ZrTe2 in P-3m1, -0.75% biaxial strain in the (0001) plane by PBE+D3(BJ) → mean atomic volume 28.0 Å³/atom
FeO in P4₂/mmc by PBE (remark: not the ground state; doubtful) → total magnetic moment per atom 1.08 μ_B/atom
tungstenite (WS₂) in P6₃/mmc by rev-vdW-DF2 → unit cell dimension a 3.170 angstrom, c-axis lattice parameter 12.40 angstrom, calculated density 7.633 g cm⁻³, mean NN distance 2.416 angstrom, minimum pair distance r_min around W sites 2.416 angstrom [experiment: a = 3.153, c = 12.323 Å (2H, X-ray diffraction), density = 7.5 g/cm³ (hexagonal, 298 K)]
Cu₄OS in P4̄3m, uniaxial strain ε = -2% along [111] by PBE+D3(BJ) → elastic strain energy -0.051 meV atom⁻¹, σ (uniaxial, tension positive) 0.044 GPa
Pb₂HfTiO₆ in P4mm, biaxial ε∥ = -2%, (001) plane by PBEsol (remark: doubtful) → me* 0.94 m_0
Zn₅S₃Te₂ in R3m by Stillinger-Weber (force field) → C44 26.00 GPa
GaS, sheet, on the lattice of GaSe by r²SCAN+D3(BJ) → computed direct gap Eg,dir 2.127 eV
CrCl3, sheet by HSE06 → CBM depth below vacuum 4.35 eV